DFT results

Q: What does HSEsol give for the (100) surface of RbGdTe4 in P4/nbm (13.5 Å film)?
A: The computed band gap is 1.39 eV.

Q: What does sX-LDA give for the (010) surface of Pb₂HgO₂Cl₂ in #12 (9.7 Å slab)?
A: The computed band gap is 3.36 eV.

Q: What does PBEsol give for the (0001) surface of Mn₃Fe₂Co₂ in #166 (13.9 Å slab)?
A: The computed band gap is 0.00 eV.

Q: What does LDA give for BaMo₃Se₃ in #176?
A: The computed band gap is 0.00 eV.

Q: What does HSE06 give for the (100) surface of HfPdCuSi2 in I-4m2 (3.8 Å film)?
A: The computed band gap is 0.00 eV.

Q: What does HSE06 give for the (010) surface of Sc2HfPd3Ge3 in Amm2 (5.8 Å film)?
A: The computed band gap is 0.00 eV.

Task: estimate the vdW-DF3-opt2 result for Cd₂SiGePAs₃ in #1.
Answer: computed band gap 0.18 eV

In experiments on RbLaS2 (R-3m), the optical gap is 3.84 eV (at room temperature, from photoluminescence excitation spectra, on an Eu-doped single crystal).
Q: What does LDA give for the (112̄0) surface of RbLaS₂ in #166 (8.5 Å slab)?
A: The computed band gap is 2.46 eV.

Task: estimate the HISS result for YZn₂Ge₂ in #63.
Answer: computed band gap 0.00 eV

Task: estimate the HSE06 result for the (101) surface of Pd₄Ag₃ in #139 (8.3 Å slab).
Answer: computed band gap 0.00 eV

Q: What does r²SCAN give for a (110) film of BaGa2Al4 (about 9 Å thick (on the ordered crystal's own axes))?
A: The computed band gap is 0.00 eV.

Task: estimate the HSE06 result for the (112̄0) surface of CuGeAsSe in #160 (3.9 Å slab).
Answer: computed band gap 1.70 eV

Task: estimate the LDA result for the (100) surface of FeIr₂Ni in #119 (7.3 Å slab).
Answer: computed band gap 0.00 eV

Task: estimate the HISS+SOC result for the (110) surface of TiTe in #62 (9.7 Å slab) (remark: doubtful).
Answer: computed band gap 0.44 eV

Q: What does HSE12 give for Mg₆TeSe₅ in #12?
A: The computed band gap is 2.46 eV.

Q: What does r²SCAN give for Ta₂Cr₃Mn in #65?
A: The computed band gap is 0.00 eV.

Q: What does HISS give for Ba6O5F in C2/m?
A: The computed band gap is 0.00 eV.

Q: What does HSE06 give for Au₃In₃S₃Te₂Se in #8?
A: The computed band gap is 0.00 eV.

Q: What does M05 give for K₃AgH₄ in #44?
A: The computed band gap is 3.92 eV.

Task: estimate the HSEsol result for the (112̄0) surface of Nb₂CuCS₂ in #156 (8.3 Å slab).
Answer: computed band gap 0.00 eV

Q: What does HSE06 give for a film, in (100) orientation, of BaMnN₃ (≈8-Å-thick layer with the outermost Mn substituted by Re, indices in the ordered crystal's lattice basis)?
A: The computed band gap is 0.00 eV.

Task: estimate the r²SCAN result for CoPdNi₄ in #156.
Answer: computed band gap 0.00 eV

Q: What does HSE12 give for the (100) surface of La₂Ni₂Sn in #127 (3.7 Å slab)?
A: The computed band gap is 0.00 eV.

Task: estimate the LDA (VWN) result for Zn4STe3 in Cm.
Answer: computed band gap 0.34 eV